First-principles data

MoReS4 (Pmma), neutral Re-on-Mo antisite, 24-atom cell by PBE+D3(BJ) => mean radial shift ⟨Δr⟩ of the defect's first neighbours (negative if inward) -0.009 Å, largest host-atom relaxation distance 0.087 Å
Ge5Si (Cm), Si-site In (InSi), under +1.5% of biaxial strain in the (11-20) plane ({110} on the underlying cubic axes), 1 in 4 by DFT (PBEsol) (remark: doubtful: it includes the strain energy of another functional's geometry) => energy of substitution 0.46 eV
NaTh3 (Pm-3m) by DFT (r2SCAN) => density of states N(E) averaged over approximately EF ± 0.4 eV 1.355 states/eV per atom
GaAlO3 (R32), Al-site Ge (GeAl), 1 in 8 by DFT (PBEsol) => energy of substitution 5.74 eV
Sc5InN6 (P-3m1) by hybrid DFT (HSE06) => theoretical largest spacing between adjacent energy levels near the Fermi level 1.370 eV, theoretical HOMO-LUMO energy gap ΔEHL 1.370 eV
PdNiSi2(010) surface (P21/m), 3.4 Å film by DFT (PBE) => density of states N(E) averaged over approximately EF ± 0.2 eV 0.517 states/eV per atom
Ge2SSe (P21/m), sheet, 1 layer by HSE06@PBE => IP 5.07 eV [lab value: Ge2SSe (alloy, Pnma): ionisation energy = 5.6 eV (XPS)]
TiSi2O6 (C222) by DFT (PBE) => unit-cell parameter a 5.178 Å, length of lattice vector b 9.491 Å, unit-cell parameter c 5.856 Å
GeSi3 (C2/m), neutral Si vacancy (next to 2 Ge and 2 Si), 32-atom cell by DFT (PBEsol) => theoretical HOMO-LUMO energy gap ΔEHL 0.000 eV
monoclinic lithium sulfate(100) surface, 8.1 Å film by DFT (PBE) => surface energy σ 0.28 J/m2
Ti2WSi6 (C222) by DFT (PBEsol) => E_form -0.60 eV per atom
Ge7Si3 (Cm), P substituting for Si (site 1 of 3), 1 in 9 by DFT (PBEsol) => unit-cell parameter a 6.883 Å, length of lattice vector b 3.974 Å, unit-cell parameter c 16.30 Å, average distance from the impurity site to the 4 nearest atoms 2.424 Å, atomic volume change ΔΩ/Ω0 0.241 %
ZrCuSiAs (P4/nmm), neutral vacancy on the Cu sublattice (VCu), 32-atom cell, from the pure elements by DFT (PBEsol) => energy of formation 0.13 eV
SnSi2GeO8 (P1), neutral vacancy on the O sublattice (VO) (site 2 of 8), 24-atom cell by r2SCAN+D3(BJ) => theoretical largest spacing between adjacent energy levels near the Fermi level 4.188 eV, theoretical HOMO-LUMO energy gap ΔEHL 4.188 eV
BaAl4 (Immm), neutral vacancy on the Al sublattice (VAl) (5-fold site), under -3% of biaxial strain in the (100) plane, 25-atom cell by DFT (PBE) => mean radial shift ⟨Δr⟩ of the defect's first neighbours (negative if inward) -0.240 Å, largest host-atom relaxation distance 0.330 Å
BaTi2As2O (P4/mmm), O-site N (NO), 1 in 4 by DFT (PBE) => unit-cell parameter a 4.070 Å, unit-cell parameter c 7.338 Å, average distance from the impurity site to the 4 nearest atoms 2.002 Å, atomic volume change ΔΩ/Ω0 -0.284 %